First-principles data

ordered Ta0.5Nb0.5C [P-6m2], +1.5% biaxial strain in the (0001) plane, other dimensions held
functional: WC
density of states within about 0.2 eV of the Fermi level: 0.862 states/eV per atom
energy relative to the unstrained cell: 9.800 meV/atom
mean in-plane stress, positive in tension: 9.652 GPa

CdZn3Te4 [Cm], -2.25% biaxial strain in the (001) plane
functional: PET-OMat-S (machine-learned potential)
energy relative to the unstrained cell: 6.377 meV/atom
mean in-plane stress, positive in tension: -1.493 GPa

Ga2AlPAs2 [Cm]
functional: MS2
remark: doubtful
mean electron effective mass: 0.36 m_e

LiRh2Sn [Fm-3m]
functional: PBEsol
density: 9.620 g/cm³
mean distance to the nearest neighbour: 2.649 Å
lattice constant a: 6.117 Å
mean distance from the Rh site to its 8 nearest neighbours: 2.649 Å

PtAg [P6_3/mmc]
functional: PBE
remark: doubtful
density of states within about 0.2 eV of the Fermi level: 0.390 states/eV per atom

In7GaAs8 [Pm], -2.25% biaxial strain in the (001) plane
functional: MACE-MPA-0 (machine-learned potential)
energy relative to the unstrained cell: 10.04 meV/atom
mean in-plane stress, positive in tension: -2.538 GPa

TiIn [Pm-3m], on the lattice of HfIn
functional: PBEsol
remark: without LO-TO splitting
highest zone-center phonon frequency: 169 cm-1

LaScY2O6 [P3m1]
functional: PBE
density: 5.492 g/cm³
mean distance to the nearest neighbour: 2.267 Å
lattice constant a: 3.691 Å
lattice constant c: 11.73 Å
mean distance from the Sc site to its 4 nearest neighbours: 2.157 Å

HfSiO4 [Cmmm], -2% biaxial strain in the (001) plane
functional: PBE0@PBE
calculated smallest direct gap: 4.590 eV

MgCr2O4 [Cmc2_1], -0.5% uniaxial strain along [001]
functional: CHGNet 0.3.0 (machine-learned potential)
volume: 9.9 Å³/atom
measured: unstrained MgCr2O4 (Fd-3m): volume = 10.33 Å³/atom (diffraction)

Ga4Te3S [P3m1], -2% biaxial strain in the (0001) plane
functional: PET-OMat-S+D3(BJ) (machine-learned potential)
volume: 27.0 Å³/atom

ilmenite-type LiNbO3 [R-3], at 8 GPa
functional: r2SCAN
calculated smallest direct gap: 4.369 eV
measured: LiNbO3 (R3c) at ambient pressure: smallest direct gap = 3.8 eV (single crystal, optical absorption)

ordered InP0.5As0.5 [P-4m2], +2.25% biaxial strain in the (001) plane, other dimensions held
functional: PET-OMat-S (machine-learned potential)
lowest optical phonon at the zone centre (negative if imaginary): 62.16 cm⁻¹

TiMn2NbO8 [Cmmm]
functional: PET-OMat-S (machine-learned potential)
remark: not the ground state
lowest optical phonon at the zone centre (negative if imaginary): -229.8 cm⁻¹

anticotunnite Rb2Te [Pnma], on the lattice of Cs2Te
functional: PBEsol
mean distance to the nearest neighbour: 3.718 Å
mean distance from the Rb site to its first shell of neighbours: 4.281 Å

V2W2CN3 [Pmm2]
functional: PBEsol
lattice constant a: 2.750 Å
lattice constant b: 2.819 Å
lattice constant c: 9.669 Å
density: 11.60 g/cm³
mean distance to the nearest neighbour: 2.106 Å
shortest distance from W to its first shell of neighbours: 2.100 Å

BaSrTe2O6 [Pm]
functional: SevenNet-l3i5+D3(BJ) (machine-learned potential)
formation energy: -2.02 eV/atom

ScGa2AlN4 [P3m1], at 4 GPa
functional: PBE
lowest optical phonon at the zone centre (negative if imaginary): 92.25 cm⁻¹
mean electronic relative permittivity: 5.880

Pt2Al3 [P-3m1], at 8 GPa
functional: PBE
density of states within about 0.2 eV of the Fermi level: 0.167 states/eV per atom

YNiO3 [Pm-3m], at 3 GPa
functional: PBE
volume: 10.3 Å³/atom

InTe [C2/m]
functional: PBE+D3(BJ)
mean distance from the Te site to its 3 nearest neighbours: 2.921 Å

Mo2S2SeTe [P3m1]
functional: PBE
remark: doubtful: it includes the strain energy of another functional's geometry
formation energy: -0.61 eV/atom

InAl5As2Sb4 [P3m1]
functional: r2SCAN
density: 4.351 g/cm³
mean distance to the nearest neighbour: 2.581 Å
lattice constant a: 4.306 Å
lattice constant c: 21.07 Å
mean distance from the Al site to its 4 nearest neighbours: 2.626 Å

ZrTiMoC [P-6m2]
functional: PBE
density of states within about 0.2 eV of the Fermi level: 0.918 states/eV per atom